First-principles data

PBEsol predicts that Zn2CdAl2 (I4/mmm) (remark: doubtful) has an unscreened plasma frequency along c of 6.526 eV. r2SCAN gives Al<sub>2</sub>PtRh (P4/mmm, tetragonal) an unscreened plasma frequency along c of 9.230 eV, a ρ<sub>0λ</sub> averaged over transport directions of 11.47 10⁻¹⁶ Ω m², a (ρλ)_ab of 19.20 10⁻¹⁶ Ω m², an out-of-plane (c-axis) ρλ product of 6.355 10⁻¹⁶ Ω m², a ν<sub>H</sub> of 0.312 and a longitudinal sound speed in the polycrystalline material of 5.592 km s⁻¹. PBEsol predicts that ZrHfGe2Sb2 (P4mm) (on the lattice of ZrNbGe2Sb2) (remark: doubtful) has an unscreened plasma frequency along c of 2.484 eV and an out-of-plane (c-axis) ρλ product of 58.21 10⁻¹⁶ Ω m². r2SCAN gives Cu<sub>2</sub>LaMg (R-3m, rhombohedral) (remark: doubtful) an unscreened plasma frequency along c of 3.228 eV. PBEsol gives delafossite PdCoO<sub>2</sub> (remark: doubtful: two programs disagree under PBEsol) an unscreened plasma frequency along c of 0.332 eV and an out-of-plane (c-axis) ρλ product of 2034 10⁻¹⁶ Ω m². Experimentally, it has a plasma energy of 0.285 eV (along c, at room temperature, from a fit to reflectance spectra, on a single crystal). r2SCAN predicts that PtMo<sub>4</sub> (R-3m, rhombohedral) (remark: doubtful) has an unscreened plasma frequency along c of 5.357 eV. PBEsol gives AlCuRu<sub>2</sub> (Pmmm, orthorhombic) an unscreened plasma frequency along c of 6.264 eV, a ρ<sub>0λ</sub> averaged over transport directions of 5.068 10⁻¹⁶ Ω m², a (ρλ)_ab of 4.861 10⁻¹⁶ Ω m², an out-of-plane (c-axis) ρλ product of 5.538 10⁻¹⁶ Ω m², a ν<sub>H</sub> of 0.314 and a longitudinal sound speed in the polycrystalline material of 6.183 km s⁻¹. PBEsol predicts that In<sub>2</sub>SrH<sub>2</sub> (P-3m1, trigonal) (remark: doubtful) has an unscreened plasma frequency along c of 1.497 eV and an out-of-plane (c-axis) ρλ product of 109.6 10⁻¹⁶ Ω m². r2SCAN predicts that La3Al (I4/mmm) (remark: doubtful) has an unscreened plasma frequency along c of 4.156 eV. r2SCAN predicts that AlMoNbW (P4mm, tetragonal) (lattice fixed to that of TiNbMoAl) (remark: doubtful) has an unscreened plasma frequency along c of 3.786 eV. PBEsol predicts that Al<sub>2</sub>NiPt (I-4m2, tetragonal) has an unscreened plasma frequency along c of 4.123 eV, a ρ<sub>0λ</sub> averaged over transport directions of 13.48 10⁻¹⁶ Ω m², a (ρλ)_ab of 11.53 10⁻¹⁶ Ω m², an out-of-plane (c-axis) ρλ product of 20.35 10⁻¹⁶ Ω m², a total-energy difference E − E_Fm-3m of 41.09 meV/atom and a ν<sub>H</sub> of 0.370. r2SCAN gives Al<sub>3</sub>CoTa<sub>2</sub> (R-3m, rhombohedral) (5 GPa) (remark: doubtful) an unscreened plasma frequency along c of 3.673 eV. PBEsol gives ZnHf<sub>2</sub>La (P4/mmm, tetragonal) (remark: doubtful) an unscreened plasma frequency along c of 2.923 eV. r2SCAN gives Mo<sub>2</sub>P<sub>3</sub> (P-6m2, hexagonal) (remark: doubtful) an unscreened plasma frequency along c of 0.591 eV and an out-of-plane (c-axis) ρλ product of 314.4 10⁻¹⁶ Ω m². PBEsol gives Zn<sub>2</sub>SrBaGe<sub>2</sub> (P-3m1, trigonal) (remark: doubtful) an unscreened plasma frequency along c of 1.029 eV and an out-of-plane (c-axis) ρλ product of 147.2 10⁻¹⁶ Ω m². PBEsol predicts that Cu<sub>3</sub>AgRh<sub>2</sub> (P4/mmm, tetragonal) has an unscreened plasma frequency along c of 4.341 eV, a ρ<sub>0λ</sub> averaged over transport directions of 7.283 10⁻¹⁶ Ω m², a (ρλ)_ab of 5.858 10⁻¹⁶ Ω m², an out-of-plane (c-axis) ρλ product of 14.18 10⁻¹⁶ Ω m², a ν<sub>H</sub> of 0.365 and a longitudinal sound speed in the polycrystalline material of 4.924 km s⁻¹.